hexagonal KGaGe (space group P6₃/mmc), with the lattice vectors of KGaSi / PBEsol (remark: without LO-TO splitting) / ω_max(Γ): 293 cm-1
CoRh2Ni (space group I-4m2) / r²SCAN / minimum optical phonon frequency ω_min at the Γ point (imaginary modes negative): 157.9 cm-1
tetragonal CuAlSnS₄ (space group I4̄) / HSE06 / atomic volume: 22.2 Å3/atom
TaPd2 (space group Immm), -2.25% uniaxial strain along [001] / r2SCAN+SOC / atomic volume: 15.4 Å3/atom [measured: unstrained TaPd2 (Immm): volume 15.36 Å³/atom (diffraction)]
triclinic SrCuAgGeS₃Se (space group P1) / HSE06 / computed energy gap: 1.42 eV
trigonal ordered Na₀.₅Li₀.₅TaS₂ (space group P3̄m1) / r²SCAN / formation enthalpy: -1.43 eV atom⁻¹
hexagonal Zr₆RuIn₂ (space group P6̄2m) / PBEsol / electronic density of states near the Fermi level (within about 0.2 eV): 1.146 states/eV per atom / arithmetic mean of the Voigt and Reuss shear moduli: 41.97 GPa / Young's modulus E in the Hill approximation: 111.7 GPa / C11: 167.3 GPa / C12: 90.18 GPa / C13: 79.76 GPa
Mg2Zn3Al (space group R-3m), +0.8% biaxial strain in the (0001) plane / HSE06 / atomic volume: 17.5 Å3/atom